Calculated properties

We ran PET-OMat-S (machine-learned potential) on tetragonal BaNiGe (P4/nmm) and found that its V/N is 28.3 Å³/atom. In the lab, BaNiGe (Pnma) shows a volume of 25.03 Å³/atom (293 K, diffraction).
We ran r²SCAN on Zr3Ti5Cd4Au4 (Pm) and found that its V/N is 18.9 Å³/atom.
We ran MACE-MPA-0 (machine-learned potential) on thortveitite-type manganese pyroarsenate (remark: not the ground state) and found that its V/N is 13.3 Å³/atom. Experimentally, it has a volume of 12.57 Å³/atom (295 K, diffraction).
When NiAuSn4 (P4/mmm) is calculated with DFT-LDA, the V/N is 21.7 Å³/atom.
When triclinic HfZr3Fe4Cu2 (P1) is calculated with r²SCAN+rVV10, the V/N is 15.2 Å³/atom.
We ran GGA-PBEsol on triclinic BaSr2CrF8 (P-1) and found that its V/N is 16.3 Å³/atom.
When rhombohedral aluminum chloride (R-3) is calculated with DFT-LDA, the V/N is 20.6 Å³/atom. When AlCl3 (C2/m) is measured, the volume is 22.09 Å³/atom (diffraction).
When Ru2Co3Ni2 (R3m) is calculated with GGA-PBEsol, the V/N is 11.4 Å³/atom.